Computed values

Calculations on rhombohedral Ba2SbBr [R-3m, No. 166] with r2SCAN+rVV10 yield a volume per atom of 41.6 Å³/atom.
With rev-vdW-DF2, we obtain for rhombohedral Th2IrBr2 [R-3m, No. 166] a volume per atom of 30.4 Å³/atom.
Calculations on monoclinic Fe8In2Sn [C2/m, No. 12] with DFT (r2SCAN) yield a volume per atom of 14.2 Å³/atom.
Calculations on orthorhombic Ag3TeSe4 [Cmmm, No. 65] with DFT (PBEsol) yield a volume per atom of 21.2 Å³/atom.
Calculations on rhombohedral La4Ti3O12 [R-3, No. 148] with DFT (r2SCAN) yield a volume per atom of 12.3 Å³/atom. When it is measured, the volume is 12.33 Å³/atom (diffraction).
Calculations on hexagonal NaAg3Ga2 [P6/mmm, No. 191] with DFT (r2SCAN) yield a volume per atom of 19.6 Å³/atom.
Calculations on D023 ZrAl3 [I4/mmm] with DFT (r2SCAN) yield a volume per atom of 17.2 Å³/atom. In the lab, ZrAl3 (I4/mmm) shows a volume of 17.28 Å³/atom (diffraction).
With DFT (r2SCAN), we obtain for orthorhombic TiO2 [Imma, No. 74] a volume per atom of 10.4 Å³/atom. Measurements on TiO2 (P42/mnm) find a volume of 10.39 Å³/atom (diffraction).
With DFT (r2SCAN), we obtain for monoclinic Y2FeCrO6 [P21/c, No. 14] a volume per atom of 11.1 Å³/atom.
Calculations on monoclinic K3SnTe3 [P21/c, No. 14] with r2SCAN+rVV10 yield a volume per atom of 39.5 Å³/atom. Measurements on it find a volume of 40.08 Å³/atom (diffraction).
With DFT (r2SCAN), we obtain for Y3ZrPd12 [P4/mmm] a volume per atom of 16.9 Å³/atom.
Calculations on rhombohedral ZnMnO3 [R-3, No. 148] with DFT (r2SCAN) yield a volume per atom of 9.7 Å³/atom.